{"formula": "Mn2C", "sg": "P63/mmc", "xc": "revTPSS", "density of states within about 0.2 eV of the Fermi level [states/eV per atom]": 0.486}
{"formula": "Nb2MoSe6", "sg": "C2/m, No. 12", "xc": "rVV10", "volume [Å³ per atom]": 22.6}
{"formula": "AgAuSn", "sg": "F-43m, No. 216", "xc": "rSCAN", "density of states within about 0.2 eV of the Fermi level [states/eV per atom]": 0.362, "mean Fermi velocity [10⁵ m/s]": 11.44}
{"formula": "Ta2W3", "sg": "I4/mmm, No. 139", "xc": "EAM (force field)", "elastic constant C44 [GPa]": 127.1, "Poisson's ratio (Hill average)": 0.305, "longitudinal speed of sound in a polycrystal [km/s]": 4.708, "transverse speed of sound in a polycrystal [km/s]": 2.493, "elastic Debye temperature [K]": 325.3, "observed": "Ta0.40W0.60 (alloy, A2 (bcc), Im-3m): Debye temperature = 317 K (calorimetric, low-temperature limit)"}
{"formula": "In2B6N5P3", "sg": "P3m1", "xc": "HSE06", "calculated band gap [eV]": 0.00}
{"formula": "ordered MoS0.5Se1.5", "sg": "P3m1, No. 156", "case": "under biaxial strain of +3% in the (0001) plane, other dimensions fixed", "xc": "rev-vdW-DF2", "energy relative to the unstrained cell [meV/atom]": 23.54, "mean in-plane stress, positive in tension [GPa]": 6.164}
{"formula": "Hf2PdAs4", "sg": "P-4m2", "case": "+2.25% shear strain between [110] and [001]", "xc": "HSE06", "density of states within about 0.2 eV of the Fermi level [states/eV per atom]": 0.255}
{"formula": "UAsSe", "sg": "I4/mmm", "xc": "SevenNet-l3i5 (machine-learned potential)", "volume [Å³ per atom]": 22.0, "observed": "UAsSe (P4/nmm): volume = 22.11 Å³/atom (diffraction)"}